La2MgIn9 (P-3m1, trigonal), +3% biaxial strain in the (0001) plane / r2SCAN+rVV10 / theoretical band gap: 0.00 eV
NaCaAlAs2 (Pmmm, orthorhombic) / PBE+SOC (remark: doubtful: the k-mesh, or the interpolation on it, may be too coarse) / density of states within about 0.2 eV of the Fermi level: 0.491 states/eV per atom
Zn3SSeTe (P3m1) / HSE06 / theoretical smallest direct gap: 1.297 eV
WMoTe4 (Pm), -3% biaxial strain in the (001) plane / PBE+D3(BJ) / longest distance from Mo to its first shell of neighbours: 2.795 Å / strain normal to the (001) plane: 4.610 %
SrPd2Ge2 (I4/mmm, tetragonal) / LDA / density of states within about 0.2 eV of the Fermi level: 0.550 states/eV per atom
Ta (Im-3m, cubic), at 3 GPa / EAM (force field) / volume: 17.7 Å³ per atom [lab value: Ta (Im-3m) at ambient pressure: volume = 18.06 Å³/atom (diffraction)]
Be2SbTaAs4 (Pmm2, orthorhombic) / r²SCAN / density: 5.781 g/cm³ / mean distance to the nearest neighbour: 2.367 Å / lattice constant a: 3.907 Å / lattice constant b: 8.110 Å / lattice constant c: 5.624 Å / mean distance from the Be site to its 4 nearest neighbours: 2.307 Å
SnSi3C2Ge2 (Pm) / PBE / shortest distance from Sn to its first shell of neighbours: 2.318 Å / longest distance from Sn to its first shell of neighbours: 2.318 Å
B2 NiAl (Pm-3m, cubic) / PBE+D2 / volume: 11.7 Å³ per atom [lab value: volume = 11.96 Å³/atom (diffraction)]
NaLi2Cr6O12 (P-3, trigonal) / r²SCAN / largest spin moment on one atom: 2.590 μB
Zn2SnGeO6 (R3), at 4 GPa / PBE / volume: 10.8 Å³ per atom
Al2PAs (R3m), +0.5% biaxial strain in the (0001) plane / GFN1-xTB (tight binding) / volume: 21.6 Å³ per atom
RbGdW2O8 (C2/c, monoclinic) / PBE+U / net magnetic moment: 0.58 μB per atom
cubic PbHfO3 (Pm-3m) / PBEsol / volume: 14.0 Å³ per atom [lab value: PbHfO3 (Pbam): volume = 13.97 Å³/atom (diffraction)]
K2MgMnF6 (P4/mmm) / r²SCAN / largest spin moment on one atom: 4.590 μB
BaSrO2 (P4/mmm), at 6 GPa / PBEsol / theoretical smallest direct gap: 1.800 eV
ReO3-type WO3, +2% uniaxial strain along [001] / rev-vdW-DF2 / lowest optical phonon at the zone centre (negative if imaginary): -361.2 cm⁻¹
FeCo2Ga (Cmmm, orthorhombic), +2% biaxial strain in the (001) plane / PBEsol / lattice constant a: 5.728 Å / lattice constant b: 11.54 Å / lattice constant c: 2.800 Å / density: 8.735 g/cm³ / mean distance to the nearest neighbour: 2.446 Å / shortest distance from Fe to its first shell of neighbours: 2.432 Å
rock-salt SnSb (Fm-3m), -0.5% uniaxial strain along [001] / PBEsol / density of states within about 0.2 eV of the Fermi level: 0.443 states/eV per atom / mean Fermi velocity: 13.63 10⁵ m/s / energy relative to the unstrained cell: 0.329 meV/atom / uniaxial stress, positive in tension: -0.742 GPa
InS, nanosheet, -0.75% uniaxial strain in its plane, at right angles to a shortest lattice vector / HSE06@PBE / theoretical smallest direct gap: 2.542 eV
In3Ga2PAs4 (Imm2, orthorhombic) / PBE / longest distance from P to its first shell of neighbours: 2.591 Å
GaVC2 (P3m1, trigonal), +2% biaxial strain in the (0001) plane, other dimensions held / r²SCAN / theoretical band gap: 0.00 eV
GeNiSi (F-43m, cubic), +1% biaxial strain in the (001) plane / PBEsol / density: 6.186 g/cm³ / mean distance to the nearest neighbour: 2.404 Å / shortest distance from Ge to its first shell of neighbours: 2.404 Å / longest distance from Ge to its first shell of neighbours: 2.404 Å / strain normal to the (001) plane: -1.248 %
GeSiO4 (Cmmm, orthorhombic), +0.75% biaxial strain in the (001) plane / PET-OMat-S (machine-learned potential) / volume: 9.0 Å³ per atom
CoNi2Si6 (Immm, orthorhombic) / LDA / volume: 12.4 Å³ per atom
Pb2Si (Imm2), -1.5% uniaxial strain along [100] / MACE-MPA-0 (machine-learned potential) / volume: 33.6 Å³ per atom
YTaO4 (P-4m2, tetragonal) / GW (G₀W₀@PBE) / theoretical smallest direct gap: 4.238 eV [lab value: YTaO4 (C2/c): band gap = 5.0 eV (transmittance)]
face-centered cubic Rh, at 5 GPa / CHGNet 0.3.0 (machine-learned potential) / volume: 14.0 Å³ per atom [lab value: Rh (Fm-3m) at ambient pressure: volume = 13.75 Å³/atom (diffraction)]
KSrCO3F (P-6m2, hexagonal), +1% biaxial strain in the (0001) plane / PET-OMat-S+D3(BJ) (machine-learned potential) / volume: 16.5 Å³ per atom [lab value: unstrained KSrCO3F (P-6m2): volume = 16.07 Å³/atom (293 K, diffraction)]
Fe2Pt2PdNi3 (Pmm2, orthorhombic), -4.5% uniaxial strain along [001] / EAM (force field) / energy relative to the unstrained cell: 5.540 meV/atom / uniaxial stress, positive in tension: -2.760 GPa
Pb2STe (C2/m, monoclinic), -3% uniaxial strain along [001] / PBEsol / lattice constant a: 7.613 Å / lattice constant b: 13.34 Å / lattice constant c: 7.319 Å / density: 8.182 g/cm³ / mean distance to the nearest neighbour: 2.962 Å / shortest distance from S to its first shell of neighbours: 2.875 Å
C15 ScFe2 / PBEsol / density of states within about 0.2 eV of the Fermi level: 0.726 states/eV per atom / spin polarisation near the Fermi level: 19.70 % / largest spin moment on one atom: 1.565 μB